Computed values

compound  space group  case  method  remark  electron affinity [eV]  measured
Hg5Se4Te  I-4m2  (100) surface, 4.4 Å film  PBEsol+D3  -  4.0  -
SnGeSi  P3m1  (11-20) surface, 6.2 Å film, hydrogen-capped  optB86b-vdW  -  3.5  -
BiSbSeTe₂  R3m  2D sheet, 2-layer  optB86b-vdW  doubtful  4.6  -
ZnSiN2  R3m  (11-20) surface, 6.1 Å film  PBEsol  -  4.2  -
hafnium oxide (HfO₂)  P4₂/nmc  (100) slab, 14.2-Å-thick slab  PBEsol  -  1.9  HfO2 (phase not stated): electron affinity = 2.7 eV
CsCl-type RbBr  Pm-3m  (110) surface, 8.6 Å film  PBE+D3  -  1.6  -
AsSbBr₃I₃  -  2D sheet  revPBE  doubtful  3.8  -
Sc2GaN3  I4/mmm  (001) surface, 13.2 Å film  BLYP  -  2.9  -
Al3PN2  Cmc21  (110) surface, 10.1 Å film  PBE  -  3.4  -
indium niobium oxide (InNbO₄)  P2/c  (001) slab, 5.2-Å-thick slab  PBE0@PBE  -  3.4  -
zinc-blende ZnS  F4̄3m  (110) slab, 9.5-Å-thick slab  PBEsol  -  3.6  electron affinity = 3.8 eV ((110) face, photoemission ionisation energy minus band gap)
HgZn2Se3  Imm2  (100) surface, 6.1 Å film  HSE06@PBE  -  3.8  -